DFT results

Q: What does GW (G0W0 from PBEsol) give for rock-salt SrS (#225)?
A: The theoretical band gap Eg is 3.92 eV.
In the lab, it shows a band gap of 4.3 eV (face-centred cubic).

Task: estimate the TPSS result for orthorhombic ordered Ba0.5Sr0.5RuO3 (#44).
Answer: magnetization M 0.40 μ_B/atom

Task: estimate the r²SCAN result for monoclinic IrPd3GeSi3 (#6).
Answer: density of electronic states g(E) within roughly 0.2 eV on either side of the Fermi level 0.215 states/eV per atom

Q: What does DFT-LDA give for trigonal CdBe2N2 (#164) (on the lattice of MgBe2N2)?
A: The average high-frequency dielectric constant is 6.126, the static refractive index n(0) averaged over directions is 2.475 and the ne − no is 0.224.

Q: What does MS2 give for cubic Mn3Ge (#221) (on the lattice of Ni3Ge)?
A: The density of electronic states g(E) within roughly 0.2 eV on either side of the Fermi level is 0.930 states/eV per atom, the average electron speed at the Fermi level is 2.375 10⁵ m/s, the spin polarization near the Fermi level is 58.06 % and the largest on-site spin moment is 1.676 μB.
Measurements on unstrained Mn3Ge (hexagonal, P63/mmc) find an ordered moment of 2 μB (for Mn, neutron diffraction).

Q: What does r²SCAN give for NbMo2 (P-3m1)?
A: The density of electronic states g(E) within roughly 0.2 eV on either side of the Fermi level is 0.517 states/eV per atom.

Q: What does GGA-PBEsol give for rhombohedral RhCo (#166) (remark: doubtful: it includes the strain energy of another functional's geometry)?
A: The structural energy difference relative to the P-6m2 form is 27.35 meV atom⁻¹.

Task: estimate the GGA-PBEsol result for ε-Fe.
Answer: volume per atom 9.8 Å3/atom
In experiments on Fe (Im-3m), the volume is 11.70 Å³/atom (8 K, diffraction).